MACE-MPA-0 (machine-learned potential) gives YCuZnAl2 (I4mm) a K_0 of 87 GPa. HSE06 gives SnPbSi (P3m1) a mean atomic volume of 31.4 Å³ per atom. PBEsol gives ordered V2In0.5Ga0.5C (P-6m2) a density of states within about 0.2 eV of the Fermi energy of 0.587 states/eV per atom, a Hill shear modulus of 124.3 GPa, an aggregate Young's modulus Y (VRH) of 303.0 GPa, a second-order elastic constant C11 of 345.1 GPa, a second-order elastic constant C12 of 84.26 GPa and a second-order elastic constant C13 of 113.0 GPa. LDA gives LiNaMoSe4 (I-4) (remark: doubtful: it includes the strain energy of another functional's geometry) a formation energy per atom of -0.50 eV/atom. Measurements on unstrained ZnS (sphalerite, F-43m) find a band gap of 3.6 eV. HSE06 gives 15R-ZnS (R3m) (uniaxial strain ε = -3% along [1-100]) a calculated bandgap energy of 3.35 eV. PET-OMat-S (machine-learned potential) predicts that Ta2WTi2 (I4mm) has a second-order elastic constant C44 of 21.38 GPa, a Poisson's ratio (Hill) of 0.425, a longitudinal sound velocity v_l (polycrystalline) of 3.873 km s⁻¹, a polycrystalline shear wave velocity of 1.399 km s⁻¹ and a θ_D from elastic constants of 183.0 K. PBEsol predicts that NbWMo4 (Cmmm) has a room-temperature resistivity of 5.3 micro-ohm cm. r2SCAN predicts that PbMg4S3Se2 (C2/m) has a static relative permittivity of 27.7. rVV10+SOC gives HfSTe (P3m1) a calculated bandgap energy of 0.00 eV. r2SCAN gives Sc2S3 (Immm) a θ_D from elastic constants of 449.2 K. LDA gives ScRhCu2 (I4/mmm) a mean atomic volume of 13.2 Å³ per atom. PBEsol predicts that CaZnGa2Si (Imm2) has a calculated bandgap energy of 0.00 eV. Experimentally, unstrained C (Fd-3m) has a volume of 5.67 Å³/atom (323 K, diffraction). MS0 gives C (Fd-3m) (+1.2% biaxial strain in the (110) plane) a mean atomic volume of 5.7 Å³ per atom. r2SCAN+D3(BJ) gives Hf2NbSe2Te4 (P3m1) (uniaxial strain ε = +1% along [11-20]) a lowest optical phonon frequency at Γ (imaginary shown as negative) of 18.08 cm-1. rVV10 gives Se2Cl (C2/m) (remark: without LO-TO splitting) a highest-frequency Γ mode without LO–TO splitting of 251 cm-1. SevenNet-l3i5 (machine-learned potential) predicts that Ir5Cu (P4/mmm) has a K_0 of 304 GPa. MS-B86bl gives Be3Cd5S8 (R3m) (remark: doubtful: it includes the strain energy of another functional's geometry) a formation energy per atom of -0.61 eV/atom. LDA gives ordered ScSe0.5Te0.5 (C2/m) a density of states within about 0.4 eV of the Fermi energy of 0.616 states/eV per atom. HISS gives Pt6In2N (Fm-3m) a calculated bandgap energy of 0.00 eV. PET-OMat-S (machine-learned potential) predicts that ZrPd8 (I4/mmm) has a Hill shear modulus of 55.10 GPa, an aggregate Young's modulus Y (VRH) of 148.4 GPa, a second-order elastic constant C11 of 256.8 GPa, a second-order elastic constant C12 of 87.06 GPa, a second-order elastic constant C13 of 141.5 GPa and a second-order elastic constant C33 of 195.3 GPa. HSE06 predicts that Ag2CdGeS4 (I-4) (+2.25% biaxial strain in the (001) plane, other dimensions held) has an average nearest-neighbour interatomic distance of 2.385 Å, a shortest Ag–neighbor distance in the first coordination shell of 2.601 Å and a first-shell Ag bond distance (max.) of 2.673 Å. MS1 gives HfNb2Si6 (C222) a mean atomic volume of 14.9 Å³ per atom. PBEsol gives BeMgCd2Te3Se (Cm) a longitudinal sound velocity v_l (polycrystalline) of 3.670 km s⁻¹, a polycrystalline shear wave velocity of 1.849 km s⁻¹ and a θ_D from elastic constants of 201.2 K. HSE06 predicts that CaYIrRh3 (R3m) (+3.6% shear strain between [0001] and [1-100]) has a lowest optical phonon frequency at Γ (imaginary shown as negative) of 67.82 cm-1. When unstrained SiC (3C, F-43m) is measured, the smallest direct gap is 6.0 eV (298 K). PBE0 predicts that SiC (P42/mnm) (uniaxial strain ε = -1% along [100]) has a calculated E_g^dir of 4.509 eV. r2SCAN gives AgZn2AlO4 (I-42m) a hole conductivity effective mass (directional harmonic mean) of 2.214 m0. optB88-vdW gives TaW2S4 (C2/m) a density of states within about 0.2 eV of the Fermi energy of 0.403 states/eV per atom. AM05 predicts that Pd5Ni (P4/mmm) has a density of states within about 0.2 eV of the Fermi energy of 1.799 states/eV per atom, a spin polarization ratio near the Fermi energy of -33.79 % and a maximum site-projected spin moment of 0.865 μ_B. PBEsol gives La2RhC (Immm) a lowest optical phonon frequency at Γ (imaginary shown as negative) of 44.76 cm-1, an electron-phonon interaction constant lambda of 0.556 and a mean free path l_e of conduction electrons at room temperature of 3.611 nm. PBEsol predicts that Ta2VC3 (P4/nmm) has a lowest optical phonon frequency at Γ (imaginary shown as negative) of 83.16 cm-1. HSE06+BSE predicts that SrHfF6 (Fm-3m) (Fm-3m starting geometry) has a binding energy E_bind of the lowest momentum-direct exciton of 3.414 eV, a lowest bright exciton energy of 6.569 eV and a n(589 nm) with excitonic effects of 1.442. rVV10 gives La4TeSe3At4 (Cm) a mean atomic volume of 40.4 Å³ per atom.